Calculated properties

| Compound | Symmetry | Case | Functional | Remark | Result | measured |
|---|---|---|---|---|---|---|
| Ta₃AlC | Pm3̄m | - | LAK | - | calculated energy band gap 0.0 eV | - |
| AlNbCN | P3m1 | - | vdW-DF-C09 | doubtful: it includes the strain energy of another functional's geometry | formation energy -0.6 eV/atom | - |
| BaAlGeH | P3m1 | - | LDA | - | formation energy -0.6 eV/atom | - |
| AuGa₂ | Fm3̄m | -1.5% (001) biaxial strain | r2SCAN | - | ab-plane electron-phonon resistivity at 300 K 10.31 micro-ohm cm; ρph(300 K) along c 9.541 micro-ohm cm; electron-phonon coupling constant λ 0.568; average distance an electron travels between collisions at 300 K 11.23 nm | unstrained AuGa2 (Fm-3m): resistivity = 13 μΩ cm (295 K, quoted from Jan et al.), resistivity = 12.9 μΩ cm (293 K, quoted from Jan and Pearson); unstrained AuGa2 (fluorite, Fm-3m): electron–phonon coupling constant = 0.442 (single crystal, by McMillan's formula, from measured Tc, assuming mu* = 0.1) |
| ScAl₂N₃ | P3m1 | - | PBEsol | without LO-TO splitting | highest Γ-point phonon frequency 765 cm⁻¹ | - |
| TiNbCP | P4/mmm | - | PBEsol | doubtful | C12 180.0 GPa | - |
| inverse perovskite Sr₃PbO | - | - | PBEsol | doubtful | Gruneisen gamma at 300 K 1.530 | - |
| AlSb (aluminum antimonide) | F4̄3m | P = 4 GPa | LDA | - | calculated energy band gap 1.1 eV | AlSb (F-43m) at ambient pressure: band gap = 1.6 eV |
| ordered ZrTa₀.₅Nb₀.₅N₂ | P6̄m2 | - | PW91 | - | formation energy -1.4 eV/atom | - |
| AgAl | I4₁/amd | - | PBEsol | - | Debye temperature ΘD from the average sound velocity 189.1 K | - |
| InAl₂PAs₂ | P3m1 | -2.25% [11̄00] uniaxial strain | GFN1-xTB (tight binding) | - | average volume per atom 23 Å3/atom | - |
| 3C-silicon carbide | F4̄3m | P = 15 GPa | GW (G₀W₀@PBE) | - | calculated smallest direct gap 5.718 eV | SiC (cubic, F-43m) at ambient pressure: smallest direct gap = 6.0 eV (300 K) |
| B2 CoGa | Pm3̄m | - | PBEsol | - | average volume per atom 11 Å3/atom | volume = 11.92 Å³/atom (diffraction) |
| TiRh₃ | Pm3̄m | - | PET-OMat-S (machine-learned potential) | - | lowest Γ-point phonon frequency excluding acoustic modes (imaginary reported as negative) 161.8 cm⁻¹ | - |
| HfSiC₂ | R3m | - | PBEsol | - | formation energy 0.0 eV/atom | - |
| AgGa | P-6m2 | - | PBE+D3(BJ) | - | ρλ product along [001] 10.52 10⁻¹⁶ Ω m² | - |